DFT results

Q: What does r2SCAN+U give for Fe2Cr3O12 (P21/c, monoclinic)?
A: The frequency shift per unit pressure of the highest Gamma-point phonon is 0.52 cm⁻¹ per GPa, the Grüneisen parameter γ of the highest Γ-point mode is 0.01, the pressure derivative of the highest Raman-active phonon frequency is -0.42 cm⁻¹ per GPa, the bulk modulus under hydrostatic pressure is 26 GPa and the maximum zone-center phonon frequency without the nonanalytic correction is 1044 cm⁻¹.

Task: estimate the DFT-r2SCAN result for Ni5Si2B (I4/mcm, tetragonal).
Answer: frequency shift per unit pressure of the highest Gamma-point phonon 3.06 cm⁻¹ per GPa, Grüneisen parameter γ of the highest Γ-point mode 1.23, pressure derivative of the highest Raman-active phonon frequency 4.53 cm⁻¹ per GPa, minimum Grüneisen parameter of zone-center modes above 50 cm⁻¹ 0.82, bulk modulus under hydrostatic pressure 217 GPa and maximum zone-center phonon frequency without the nonanalytic correction 541 cm⁻¹

Task: estimate the DFT-r2SCAN result for Tl2Ca2O5 (Cmc21, orthorhombic).
Answer: frequency shift per unit pressure of the highest Gamma-point phonon 4.80 cm⁻¹ per GPa, Grüneisen parameter γ of the highest Γ-point mode 0.89, pressure derivative of the highest Raman-active phonon frequency 4.80 cm⁻¹ per GPa, minimum Grüneisen parameter of zone-center modes above 50 cm⁻¹ 0.22, bulk modulus under hydrostatic pressure 108 GPa and maximum zone-center phonon frequency without the nonanalytic correction 579 cm⁻¹

Q: What does DFT-r2SCAN give for MnP-type RhGe?
A: The frequency shift per unit pressure of the highest Gamma-point phonon is 2.63 cm⁻¹ per GPa, the Grüneisen parameter γ of the highest Γ-point mode is 1.60, the pressure derivative of the highest Raman-active phonon frequency is 2.72 cm⁻¹ per GPa, the minimum Grüneisen parameter of zone-center modes above 50 cm⁻¹ is 0.77, the bulk modulus under hydrostatic pressure is 156 GPa and the maximum zone-center phonon frequency without the nonanalytic correction is 257 cm⁻¹.

Task: estimate the DFT-r2SCAN result for V2Mn3Ge3 (P63/mcm, hexagonal).
Answer: frequency shift per unit pressure of the highest Gamma-point phonon 5.55 cm⁻¹ per GPa, Grüneisen parameter γ of the highest Γ-point mode 1.95, pressure derivative of the highest Raman-active phonon frequency 4.44 cm⁻¹ per GPa, minimum Grüneisen parameter of zone-center modes above 50 cm⁻¹ 1.29, bulk modulus under hydrostatic pressure 120 GPa and maximum zone-center phonon frequency without the nonanalytic correction 343 cm⁻¹

Q: What does DFT-r2SCAN give for Ta4WSi3 (I4/mcm)?
A: The frequency shift per unit pressure of the highest Gamma-point phonon is 3.11 cm⁻¹ per GPa, the Grüneisen parameter γ of the highest Γ-point mode is 1.54, the pressure derivative of the highest Raman-active phonon frequency is 3.11 cm⁻¹ per GPa, the minimum Grüneisen parameter of zone-center modes above 50 cm⁻¹ is 1.41, the bulk modulus under hydrostatic pressure is 241 GPa and the maximum zone-center phonon frequency without the nonanalytic correction is 487 cm⁻¹.

Experiment gives V2O5 (Pmmn) a highest zone-centre phonon of 992 cm⁻¹ (Raman spectroscopy).
Q: What does r2SCAN+U give for V2O5 (P21/c)?
A: The frequency shift per unit pressure of the highest Gamma-point phonon is -2.27 cm⁻¹ per GPa, the Grüneisen parameter γ of the highest Γ-point mode is -0.04, the pressure derivative of the highest Raman-active phonon frequency is -2.27 cm⁻¹ per GPa, the minimum Grüneisen parameter of zone-center modes above 50 cm⁻¹ is -0.47, the bulk modulus under hydrostatic pressure is 21 GPa and the maximum zone-center phonon frequency without the nonanalytic correction is 1080 cm⁻¹.

Task: estimate the DFT-r2SCAN result for Ti3Mo2Ge3 (P63/mcm, hexagonal).
Answer: frequency shift per unit pressure of the highest Gamma-point phonon 3.37 cm⁻¹ per GPa, Grüneisen parameter γ of the highest Γ-point mode 1.71, pressure derivative of the highest Raman-active phonon frequency 3.18 cm⁻¹ per GPa, minimum Grüneisen parameter of zone-center modes above 50 cm⁻¹ 0.18, bulk modulus under hydrostatic pressure 168 GPa and maximum zone-center phonon frequency without the nonanalytic correction 333 cm⁻¹

Q: What does DFT-r2SCAN give for CuAlSi2As4 (I-4)?
A: The frequency shift per unit pressure of the highest Gamma-point phonon is 5.37 cm⁻¹ per GPa, the Grüneisen parameter γ of the highest Γ-point mode is 1.09, the pressure derivative of the highest Raman-active phonon frequency is 5.37 cm⁻¹ per GPa, the minimum Grüneisen parameter of zone-center modes above 50 cm⁻¹ is -1.15, the bulk modulus under hydrostatic pressure is 82 GPa and the maximum zone-center phonon frequency without the nonanalytic correction is 408 cm⁻¹.

Task: estimate the r2SCAN+rVV10 result for MgSnTe2 (P63mc, hexagonal).
Answer: frequency shift per unit pressure of the highest Gamma-point phonon 5.84 cm⁻¹ per GPa, Grüneisen parameter γ of the highest Γ-point mode 1.16, pressure derivative of the highest Raman-active phonon frequency 6.09 cm⁻¹ per GPa, minimum Grüneisen parameter of zone-center modes above 50 cm⁻¹ 1.16, bulk modulus under hydrostatic pressure 48 GPa and maximum zone-center phonon frequency without the nonanalytic correction 240 cm⁻¹

Task: estimate the r2SCAN+U result for NiMn(BO3)2 (R-3, rhombohedral).
Answer: frequency shift per unit pressure of the highest Gamma-point phonon 4.10 cm⁻¹ per GPa, Grüneisen parameter γ of the highest Γ-point mode 0.58, pressure derivative of the highest Raman-active phonon frequency 4.10 cm⁻¹ per GPa, minimum Grüneisen parameter of zone-center modes above 50 cm⁻¹ 0.01, bulk modulus under hydrostatic pressure 177 GPa and maximum zone-center phonon frequency without the nonanalytic correction 1252 cm⁻¹

Task: estimate the DFT-r2SCAN result for ThNi2Si2 (I4/mmm, tetragonal).
Answer: frequency shift per unit pressure of the highest Gamma-point phonon 5.66 cm⁻¹ per GPa, Grüneisen parameter γ of the highest Γ-point mode 2.53, pressure derivative of the highest Raman-active phonon frequency 5.66 cm⁻¹ per GPa, minimum Grüneisen parameter of zone-center modes above 50 cm⁻¹ 1.47, bulk modulus under hydrostatic pressure 159 GPa and maximum zone-center phonon frequency without the nonanalytic correction 357 cm⁻¹